DFT results

At the LDA level, L12 SnPd3 shows a V/N of 15.3 Å3/atom. When SnPd3 (Pm-3m) is measured, the volume is 15.61 Å³/atom (diffraction).
At the HSE06+D3 level, the strontium calcium bromide Sr2CaBr6 in No. 12 (uniaxial strain ∥ [001]: -0.75%) shows a V/N of 34.5 Å3/atom.
According to PET-OMat-S (machine-learned potential), the Sr-Pd-Au compound Sr4Pd2Au in No. 166 (ordered R-3m structure with 50% unlike-atom pairs) has a V/N of 31.1 Å3/atom.
At the GFN1-xTB (tight binding) level, Rh6Pt in C2/m shows a V/N of 14.8 Å3/atom.
At the PBEsol level, the potassium platinum bromide K2PtBr6 in No. 128 shows a V/N of 29.6 Å3/atom. As measured, K2PtBr6 (Fm-3m) has a volume of 30.80 Å³/atom (diffraction).
At the r²SCAN+D4 level, UCs2O2Cl4 in No. 12 (+0.75% isotropic strain within the (001) plane) shows a V/N of 29.4 Å3/atom. Experimentally, unstrained UCs2O2Cl4 (C2/m) has a volume of 29.24 Å³/atom (diffraction).
At the LAK level, anatase (TiO2) (uniaxial strain ∥ [100]: -1.5%) shows a V/N of 11.7 Å3/atom. In experiments on unstrained TiO2 (I41/amd), the volume is 11.17 Å³/atom (diffraction).
According to SevenNet-0 (machine-learned potential), K2NaYCl6 in R-3 (-1.5% biaxial strain in the (0001) plane) has a V/N of 29.8 Å3/atom.
At the rev-vdW-DF2 level, Pb3Sb2O8 in No. 12 (+3% isotropic strain within the (001) plane) shows a V/N of 16.7 Å3/atom.
According to SevenNet-l3i5 (machine-learned potential), Mn6SiGeC2 in No. 121 (+3% isotropic strain within the (001) plane) has a V/N of 11.5 Å3/atom.
According to r²SCAN+rVV10, C4H6O2Se2 in No. 2 has a V/N of 11.2 Å3/atom.
At the PET-MAD-S 1.6 (machine-learned potential) level, Sr2CaGa2P4 in P1 (+1% uniaxial strain along [100]) shows a V/N of 24.1 Å3/atom.